{"formula": "MgPb2SSe2", "sg": "P-3m1", "xc": "r2SCAN", "computed bandgap [eV]": 0.83}
{"formula": "AgAu2Sn intermetallic", "sg": "No. 25", "xc": "r2SCAN+rVV10", "computed bandgap [eV]": 0.00}
{"formula": "InBP2", "sg": "No. 160", "case": "(0001) biaxial strain, ε = -3.6%", "xc": "PET-OMAD-S (machine-learned potential)", "mean atomic volume [A^3/atom]": 16.9}
{"formula": "Au2GeS3", "sg": "No. 9", "xc": "SevenNet-0 (machine-learned potential)", "remark": "doubtful: it relaxed to a cell whose proportions differ from the given one's by over 8%", "formation energy [eV/atom]": -0.12}
{"formula": "bcc elemental iron", "xc": "PBEsol", "B0 [GPa]": 232, "expt.": "bulk modulus 168.3 GPa (300 K)"}
{"formula": "MgZn3S2Te2", "sg": "No. 156", "xc": "PBE", "B0 [GPa]": 50}
{"formula": "tungsten zirconium sulfide (WZrS4)", "case": "freestanding sheet", "xc": "PBE", "E_vac − EF [eV]": 5.40}
{"formula": "1T-chromium ditelluride", "sg": "No. 164", "case": "in the RhTe2 lattice", "xc": "rVV10", "magnetic moment [μB/atom]": 0.86, "expt.": "unstrained CrTe2 (P-3m1): saturation moment per atom 0.5667 μB"}